Calculated properties

Compound; Space group; Case; Functional; Remark; Result; expt.
AlCu2Pt; P4/mmm, tetragonal; -; LDA; -; volume 12.5 Å³/atom; -
RuTa4; I4/m, tetragonal; -; rev-vdW-DF2; -; density of states within about 0.2 eV of the Fermi level 0.639 states/eV per atom; -
Zn4Cd2SeTe5; P3m1, trigonal; -; LDA; doubtful: the gap is so narrow that the bands may be inverted; hole mass (harmonic mean over directions) 0.158 m_e; -
nevskite (BiSe); P-3m1; -; LDA; -; volume 28.3 Å³/atom; BiSe (Fm-3m): volume 26.87 Å³/atom (diffraction)
CaCuF6; C2/m; -; PBEsol; doubtful: the run may have ended in a false, metastable or unconverged electronic or spin state; "density of states within about 0.2 eV of the Fermi level 0.450 states/eV per atom; largest spin moment on one atom 0.000 μB"; -
In2Sc2Se3Te3; Pm, monoclinic; under an applied pressure of 4 GPa; r2SCAN; -; volume 24.6 Å³/atom; -
AgCaTeF; P4/nmm, tetragonal; -0.5% [001] uniaxial strain; PBEsol; doubtful; hole mass (harmonic mean over directions) 0.417 m_e; -
C4MnNS5; C2/c, monoclinic; under an applied pressure of 4 GPa; LDA; -; hole mass (harmonic mean over directions) 0.955 m_e; -
AlBN2; P3m1, trigonal; biaxial ε_∥ = +1.5%, (0001) plane; LDA; -; volume 8.2 Å³/atom; -
CO2; P4_2/mnm, tetragonal; under an applied pressure of 4 GPa; r2SCAN+rVV10; doubtful; calculated smallest direct gap 7.962 eV; -
TiMoTaO6; P-31c; -3% uniaxial strain along [11-20]; PBEsol; -; "largest spin moment on one atom 1.981 μB; energy relative to the unstrained cell 8.222 meV/atom; uniaxial stress, positive in tension -7.511 GPa"; -
B4 MgS; -; -; PET-OMAD-S (machine-learned potential); -; volume 22.5 Å³/atom; MgS (Fm-3m): volume 17.61 Å³/atom (diffraction)
SrTe3; P-421m; -; HSE06; -; formation energy -0.90 eV/atom; -
scheelite-type BaMoO4; I41/a; -; HSE06; -; volume 16.8 Å³/atom; volume 16.67 Å³/atom (298 K, diffraction)
SBr3; Cm, monoclinic; -; PET-OMAD-S+D3(BJ) (machine-learned potential); -; formation energy -0.30 eV/atom; -
Ni2MnMo; I4/mmm, tetragonal; -; r2SCAN+rVV10; doubtful; "density of states within about 0.2 eV of the Fermi level 0.638 states/eV per atom; mean Fermi velocity 3.360 10⁵ m/s; spin polarisation near the Fermi level -30.56 %; largest spin moment on one atom 3.006 μB"; -